DFT results

Li2SOH2 (space group Pmn21) by SevenNet-l3i5 (machine-learned potential) (remark: doubtful: it relaxed to a cell whose proportions differ from the given one's by over 8%) → volume 12 Å3/atom
cesium lithium iron sulfide (CsLiFeS2) (space group Cmme), phosphorus substituting for sulfur, 1 in 12 by r²SCAN+rVV10 → total magnetization of the cell 23 μB, highest spin moment of any atom 3.387 μB
2H-indium monoarsenide, hafnium substituting for indium, 1 in 18 by DFT (r2SCAN) → theoretical maximum gap around the Fermi energy 0.442 eV, theoretical HOMO-LUMO energy gap ΔEHL 0.000 eV [experiment: InAs (wurtzite, P63mc): band gap = 0.44 eV (nanostructure, 300 K, polarized photocurrent spectroscopy)]
lithium zinc silicide (Li2ZnSi) (space group P-3m1), gallium substituting for zinc, 1 in 18 by BEEF-vdW → density of states within about 0.4 eV of the Fermi energy 0.080 states/eV per atom